Simulation summary

Calculations on magnetoplumbite-type strontium hexaaluminate with an estimate of Ce³⁺'s light (PBEsol ΔSCF and a learned potential's force constants) yield an estimated Stokes shift of the Ce³⁺ emission of 0.42 eV and a predicted full width at half maximum of each of the two Ce³⁺ emission sub-bands at 300 K of 268 meV.
Calculations on orthorhombic WTa3Si2 in #42 with r2SCAN meta-GGA yield a formation energy from the elements of -0.48 eV per atom.
Calculations on triclinic SnSi9 in #2 with r2SCAN+rVV10 yield a rigidity modulus of 62 GPa and a modulus of elasticity of 151 GPa.
With r2SCAN meta-GGA, we obtain for orthorhombic Ir2ReMo in #63 a mass density of 19.10 g/cc, an E_hull (compound itself excluded from the hull) of -34 meV/atom, a cohesive energy of the solid of 7.22 eV per atom and a Fermi-level density of states of 0.47 per eV per atom.
Calculations on tetragonal AuNb2 in #129 with rev-vdW-DF2 yield a magnetization M of 0.00 μ_B/atom.
With HSE06 hybrid DFT, we obtain for La3Zn3HfTaO12 in Ia-3 a calculated minimum direct band gap of 5.53 eV.
With r2SCAN+rVV10, we obtain for hexagonal Ir3La in #194 a mass density of 16.24 g/cc, a cohesive energy of the solid of 7.32 eV per atom and a Fermi-level density of states of 0.734 per eV per atom.
Calculations on orthorhombic AlAu2Ir2Ti2 in #38 with r2SCAN meta-GGA yield a cell volume per atom of 15.5 Å^3/atom.
Calculations on Ni8Cu3Ga4Ge4 in Amm2 with r2SCAN meta-GGA yield a magnetization M of 0.00 μ_B/atom.
With r2SCAN meta-GGA, we obtain for a (001)-oriented surface of orthorhombic AuAc2 in #62 an E_surf of 0.69 J/m^2.
Calculations on rhombohedral VSn2La12KO24 in #146 with r2SCAN meta-GGA yield a rigidity modulus of 33 GPa and a modulus of elasticity of 88 GPa.
Calculations on tetragonal Au4W2Ta3 in #139 with r2SCAN meta-GGA yield an incompressibility of 211 GPa.